Calculated properties

Crystal  Space group  Case  measured  Method  Remark  Result
Cu2O7V2  P-1, no. 2  -  -  derived from Berry phases for the Born charges (r2SCAN+U)  -  largest principal Born effective charge of V 5.02 e
GdHf2O6Rb  Cmc21, no. 36  -  -  DFT-HSE06  -  theoretical bandgap 5.95 eV
(10-10)-oriented Cu37Ga9Si6 surface  P3, no. 143  -  -  DFT-r2SCAN  -  E_surf 1.11 J m-2
Co4Ni4Pd  I4/mmm, no. 139  -  -  DFT-r2SCAN  -  maximum magnetic moment on an individual atom 2.02 Bohr magnetons; magnetisation μ_0M 1.23 T; Fermi-level spin polarization magnitude 70 %; energy advantage of parallel spin alignment over the best alternative arrangement 103 meV per magnetic atom
Lu2PdSi3  C2221, no. 20  -  -  DFT-r2SCAN  -  formation energy from the elements -0.85 eV per atom
GeNiO3  C2/c, no. 15  -  -  r2SCAN+U  -  incompressibility 148 GPa
O6Pt2Sn  P2/m, no. 10  -  -  DFT-HSE06  -  net spin moment 0.00 μB/atom
P2S4SrY5  P-3m1, no. 164  -  -  DFT-r2SCAN  -  incompressibility 86 GPa
BiFeNaO6Ta  R3, no. 146  -  -  HSE06, on the structure from r2SCAN+U, of the electrons alone, at long wavelengths  -  refractive index n 2.295; Δn 0.170
BiSbTe4  P3m1, no. 156  temperature: 600, bands: hse06, carriers: holes, doping: 19  -  phonons at Γ and the response to a field (r2SCAN)  -  total (electronic + ionic) dielectric constant passed to AMSET 93.3; effective polar optical phonon energy ħω_po 17 meV
H4LiNO4Se  Pna21, no. 33  -  -  DFT-r2SCAN  -  formation energy from the elements -0.94 eV per atom
filled skutterudite BaP12Ru4  -  -  -  DFT-r2SCAN  -  formation energy from the elements -0.67 eV per atom
cristobalite-like GeSe2  I-42d  gap: HSE06, wavelength: 589, thickness: 500  GeSe2 (phase not stated): refractive index = 2.83 (at 589 nm, middle principal value)  r2SCAN+rVV10 with independent particles and HSE06's gap, at long wavelengths  -  independent-particle refractive index in the long-wavelength limit 2.67; static birefringence Δn (IPA) 0.075
O7V2Zr  C2/c, no. 15  -  O7V2Zr (β): bulk modulus = 20.8 GPa  DFT-r2SCAN  -  incompressibility 38 GPa
As4CdGa2Ge  P2221, no. 17  -  -  r2SCAN+rVV10  -  atomic volume 23.7 Å3/atom
GeO8Ti3  C222, no. 21  -  -  DFT-r2SCAN  -  κ_ph,a (300 K, r2SCAN BTE) 12.90 W/m·K; κ_L along b at 300 K (r2SCAN, phonon BTE) 8.87 W/m·K; κ_L along c at 300 K (r2SCAN-BTE) 12.74 W/m·K; Λ_50 at 300 K (phonon BTE, r2SCAN) 41.3 nm; κ_L (avg., isotopically pure, 300 K, r2SCAN-BTE) 11.57 W/m·K; τ_4ph⁻¹/τ_tot⁻¹ for heat-carrying modes (r2SCAN-BTE, T = 300 K) 6.3 %
NOF3  Pa-3  element: F  -  the Bethe-Salpeter equation for an X-ray absorption spectrum (on r2SCAN's bands)  -  BSE absorption cross-section at the first F K-edge peak 4.45 Mb
Y2Zr2O7  Fd-3m  -  -  r2SCAN0  -  high-frequency dielectric constant 3.91; lowest zone-centre optical mode frequency 61 cm⁻¹; highest optical phonon frequency for q → 0 including the nonanalytic term 806 cm⁻¹
Ga5P3Se3  Pmc21, no. 26  -  -  r2SCAN+rVV10, harmonic  -  lowest zone-centre optical mode frequency calculated with r2SCAN (negative if imaginary) 57 cm⁻¹; highest q = 0 phonon frequency from the analytic part of the r2SCAN dynamical matrix 386 cm⁻¹; minimum r2SCAN phonon frequency at cell-doubling zone-boundary points (negative if imaginary) 29 cm⁻¹; r2SCAN most negative phonon frequency (0 if no imaginary modes) 0 cm⁻¹; highest lattice vibrational frequency from the r2SCAN meta-GGA 393 cm⁻¹; average phonon frequency ⟨ω⟩ calculated with r2SCAN 210 cm⁻¹
AlCu2FeO4  P-3m1, no. 164  -  -  r2SCAN+U  -  formation energy from the elements -1.81 eV per atom
CaSO4  P41212  -  CaSO4 (Cmcm): volume = 12.73 Å³/atom (diffraction)  r2SCAN+rVV10  -  atomic volume 12.5 Å3/atom
LaO(O2)  Cmcm  -  -  the RPA on the rivals' mixture (on r2SCAN's orbitals)  -  energy above the mixture of competing phases (RPA) 116 meV per atom
Be5PtTe6  P42/mmc  -  -  DFT-r2SCAN  -  formation energy from the elements -0.43 eV per atom
ordered RbBr0.5Cl2.5  P21/m, no. 11  -  -  r2SCAN+rVV10  -  net spin moment 0.00 μB/atom
AlGa2O4  Imma, no. 74  -  -  r2SCAN, from the optical spectrum  -  plasma frequency of the Drude term 2.12 eV
AgBr  P4/nmm  -  AgBr (Fm-3m): electronic permittivity = 4.6 (table mostly at 300 K)  DFT-r2SCAN  -  clamped-ion permittivity ε_∞ computed with the r2SCAN functional 5.05
bixbyite In2O3  Ia-3  -  band gap = 2.7 eV  DFT-HSE06  -  theoretical smallest direct gap 2.60 eV
NNbO3Zr  P21/c, no. 14  -  -  DFT-HSE06  -  theoretical smallest direct gap 2.94 eV; theoretical E_g^SOC 2.78 eV; density ρ 6.38 g/cm3; energy above the lowest-energy combination of other phases 39 meV per atom
Al2CS  I-42d, no. 122  -  -  DFT-r2SCAN  -  density ρ 2.67 g/cm3; energy above the lowest-energy combination of other phases -23 meV per atom; cohesive energy per atom 5.16 eV per atom
MgNiF6  R-3  temperature: 300  -  Boltzmann equation in r2SCAN  -  isotropic average of the lattice thermal conductivity at 300 K at the r2SCAN level 10.2 W/m·K; lattice thermal conductivity along the least conductive direction at 300 K (BTE, r2SCAN) 9.21 W/m·K; ratio of κ_L in the most conductive direction to that in the least conductive at 300 K (Boltzmann transport, r²SCAN) 1.33; r2SCAN Boltzmann-equation mean phonon linewidth relative to frequency at 300 K 1.84 %; Wigner coherence term as a fraction of the total lattice thermal conductivity at 300 K (r2SCAN, Boltzmann transport) 3.29 %
Al2O3  Cm, no. 8  -  Al2O3 (phase not stated): bulk modulus = 250.5 GPa (isothermal, ultrasonic)  DFT-r2SCAN  -  incompressibility 143 GPa
MgN3Zr2  P-3m1, no. 164  -  -  r2SCAN+rVV10, for the best-conducting or the mean polarisation  above a zero of ε1 at 1.47 eV that is too damped to count  E_pl of the lowest plasmon mode (best-conducting or average polarization) 13.18 eV